Simulation summary

crystal; space group; functional; remark; computed band gap [eV]; expt.
Nd6C3F2; C2/m; HSE06; 4f levels left out; 0.0; -
Sc₂Si₂O₇; P2₁/c; HSE06; -; 6.6; -
γ-CuI; F-43m; DD-r2SCANH with spin-orbit coupling; -; 2.9; band gap 3.12 eV (zincblende, 4 K, exciton absorption series)
ordered CdTe₀.₅Se₀.₅; R3m; HSE06+D3; -; 1.1; -
SrIn₂P₂; P6₃/mmc; G0W0 with spin-orbit coupling; -; 1.1; -
CaTaO₂N; Pmc2₁; HSE06; -; 2.8; CaTaO2N (orthorhombic perovskite, Pnma): band gap 2.4 eV (powder, diffuse reflectance)
In₂AlN₃; Cmc2₁; DD-r2SCANH with spin-orbit coupling; -; 2.4; -
Ca₂Zn₃SeS₄; I-4m2; HSE06; -; 3.1; -
SnNbO₄; Cm; HSEsol; -; 1.9; -
Er₂Ti₂O₇; Fd-3m; HSE06; 4f levels left out; 4.5; -
ZrNb₂Al₄; I4/mmm; r2SCAN; -; 0.0; -
pyrochlore Sm₂Ti₂O₇; -; DD-r2SCANH; 4f levels left out; 4.9; band gap 3.5 eV